SrMoS$_{4}$ (space group No. 141), biaxially strained by +3% in the (001) plane
functional: PET-OMat-S+D3(BJ) (machine-learned potential)
volume: 29 Å³ per atom

antiperovskite Ca$_{3}$SnO (space group No. 221)
functional: OFR2
volume: 22 Å³ per atom
observed: volume 22.59 Å³/atom (diffraction)

Ca2CdCuO4 (space group Cmmm)
functional: DFT-LDA
volume: 12 Å³ per atom

Hf$_{3}$Ti$_{3}$CoSeS (space group No. 174)
functional: r2SCAN meta-GGA
volume: 16 Å³ per atom

L12 FePt3 (space group Pm-3m), at 2.5 GPa
functional: DFT (PBEsol)
remark: not the ground state
volume: 14 Å³ per atom
observed: FePt3 (Pm-3m) at ambient pressure: volume 14.42 Å³/atom (diffraction)

ordered SnMgS$_{0.5}$Se$_{1.5}$ (space group No. 156)
functional: DFT (PBEsol)
volume: 30 Å³ per atom

V₂Pt₂Se₇Te (space group P3m1, trigonal), spins alternating (10-10) planes
functional: r2SCAN+D3(BJ)
volume: 22 Å³ per atom

La$_{2}$CoCuSi$_{4}$ (space group No. 38)
functional: DFT (PBEsol)
volume: 18 Å³ per atom